We ran r2SCAN meta-GGA on ordered Ga1.5Al0.5NSb (Cmm2) and found that its near-Fermi-level density of states (DOS, window half-width ≈ 0.2 eV) is 0.228 states/eV per atom. We ran MACE-MPA-0 (machine-learned potential) on ordered Si0.5Sn0.5 (P-6m2) (+1.6% biaxial strain in the (0001) plane) and found that its E_strain is 4.756 meV per atom and its average in-plane normal stress (+ tensile, − compressive) is 1.659 GPa. When Al2CTe (I-42d) is calculated with optB88-vdW, the average electron effective mass is 0.31 m₀. We ran DFT-LDA on In5GaP6 (C222) (remark: doubtful: it includes the strain energy of another functional's geometry) and found that its formation energy per atom is -0.2 eV/atom. We ran HSE06 hybrid DFT on ZnIn4P4Se (R3m) and found that its average electron effective mass is 0.09 m₀. When CdBi2HfO6 (R3) is calculated with DFT (PBEsol), the compression modulus is 99 GPa. When TaIrCo4 (F-43m) is calculated with PET-OMat-S (machine-learned potential), the formation energy per atom is -0.2 eV/atom. When ordered Cd0.25Zn0.75Se (Pm) is calculated with r2SCAN meta-GGA, the cell volume per atom is 24 Å³/atom. When PdPtGeSi (Pmc2_1) is calculated with r2SCAN meta-GGA, the cell volume per atom is 16 Å³/atom. We ran rVV10 on HfPtS3Te (P3m1) and found that its elastic constant C33 is 36.90 GPa, its elastic constant C44 is 11.22 GPa and its ν_VRH is 0.258. When La4N2S2Se (C2/m) is calculated with HSE06 hybrid DFT, the calculated minimum direct band gap is 2.259 eV. We ran r2SCAN meta-GGA on A15 V3Ir (-3% uniaxial strain along [001]) and found that its cell volume per atom is 13 Å³/atom. As measured, unstrained V3Ir (Pm-3n) has a volume of 13.70 Å³/atom (diffraction). We ran DFT (PBEsol) on NbAgRu (P6_3/mmc) and found that its cell volume per atom is 16 Å³/atom. When Fr2TlInI6 (Fm-3m) is calculated with HSE06 hybrid DFT, the average electron effective mass is 0.27 m₀. We ran revM06 on MgSnS2 (P3m1) and found that its calculated energy gap is 3.5 eV. When BiSb3 (R-3m) is calculated with HISS, the cell volume per atom is 33 Å³/atom.